| Crystal | Symmetry | System | Method | Remark | Result | experiment |
|---|---|---|---|---|---|---|
| NiCaTeO₆ | P312, No. 149 | element: Li | r2SCAN+U | - | mean binding energy of Li in the voids 3.54 eV per atom; mean voltage on filling with Li 3.54 V; swelling on filling with Li 1.7 %; Li atoms taken up per formula unit 1; energy above rivals once filled with Li 32 meV per atom | - |
| ZnLaPO | R3̄m, No. 166 | - | GGA-PBE | - | calculated band gap 1.14 eV | ZnLaPO (phase not stated): optical gap 1.7 eV (direct allowed; weak absorption tail below 3 eV, assigned with bulk data and calculations, optical absorption) |
| Ni₄MnLu | F4̄3m, No. 216 | - | r2SCAN meta-GGA | - | density 9.69 g/cm³; energy above competing phases 7 meV/atom; cohesive energy 4.70 eV/atom; states at Fermi level 0.81 per eV per atom | - |
| Cd₃As₂ | Cmcm, No. 63 | - | r2SCAN+rVV10 | - | net magnetic moment 0.00 μB per atom | - |
| TaO₂Cl₂ | C2/c, No. 15 | - | HSE06 hybrid DFT | - | calculated band gap 2.42 eV | - |
| Ni₃Sb₄O₆F₆ | I4̄3m, No. 217 | - | GGA-PBE | - | net magnetic moment 0.00 μB per atom | - |
| NiBe2 | Fd-3m | - | r2SCAN meta-GGA | - | net magnetic moment 0.00 μB per atom | - |
| BaK₂I₄ | Cc, No. 9 | - | r2SCAN+rVV10 | - | net magnetic moment 0.00 μB per atom | - |
| Ba₂AgAsO₆ | I4/m, No. 87 | - | r2SCAN meta-GGA | - | density 6.72 g/cm³; energy above competing phases 226 meV/atom; cohesive energy 4.48 eV/atom | - |
| LiNaSi₂ | C2/c, No. 15 | - | r2SCAN meta-GGA | - | volume 21.3 Å³ per atom | - |
| K3Fe2Cl7F2 | Cm | - | r2SCAN+U+rVV10 | - | formation energy -1.86 eV per atom | - |
| Bi₂Sn | R3̄m, No. 166 | - | r2SCAN meta-GGA | - | volume 37.1 Å³ per atom | - |
| Sn₄MoHf | I4/mcm, No. 140 | - | r2SCAN meta-GGA | - | volume 22.7 Å³ per atom | - |
| Hf3Se | I-4 | - | r2SCAN meta-GGA | - | formation energy -0.62 eV per atom | - |
| CoFeO₄H₂ | P2₁/c, No. 14 | - | r2SCAN+rVV10 | - | net magnetic moment 0.00 μB per atom | - |
| EuSe₂ | I4/mcm, No. 140 | - | r2SCAN meta-GGA | the magnetic order is undecided | largest atomic moment 6.81 μB; magnetisation 1.04 T; size of the spin polarisation at Fermi level 86 %; lead of parallel spins over the best other order 1 meV per magnetic atom | saturation moment per atom 2.333 μB (tetragonal, single crystal, in a saturating field, 2 K, isothermal magnetisation) |
| PtCuO₂ | Pmmm, No. 47 | - | GGA-PBE | - | volume 12.3 Å³ per atom | - |
| Pd4O3Cl2 | I-4m2 | - | HSE06 hybrid DFT | - | calculated least direct gap 1.41 eV | - |
| CsClO₄ | P3̄m1, No. 164 | - | r2SCAN meta-GGA | - | density 3.26 g/cm³; energy above competing phases 55 meV/atom; cohesive energy 2.94 eV/atom | CsClO4 (H0_2, Pnma): density 3.327 g/cm³ |
| TiLi₂GeO₅ | Aem2, No. 39 | - | r2SCAN meta-GGA | - | volume 10.7 Å³ per atom | - |
| CeBC3 | Amm2 | - | GGA-PBE | - | formation energy -0.20 eV per atom | - |
| LuCsO₂ | R3̄m, No. 166 | - | G0W0 from r2SCAN, before the exciton | - | calculated band gap by G0W0, before the exciton 4.50 eV | - |
| GaCoMn | P3m1, No. 156 | - | r2SCAN meta-GGA | - | net magnetic moment 0.35 μB per atom | - |
| cubic K₂GeF₆ | - | gap: G0W0 | the Bethe-Salpeter equation (on r2SCAN's bands) | - | binding energy of the lowest singlet exciton by the Bethe-Salpeter equation 2.805 eV; height of the first bright exciton above the lowest singlet 815 meV; total oscillator strength of the first bright exciton 5.71 per nm³; best-polarised oscillator strength of the first bright exciton 5.7 per nm³; height of the lowest singlet exciton above the lowest triplet 373.3 meV | - |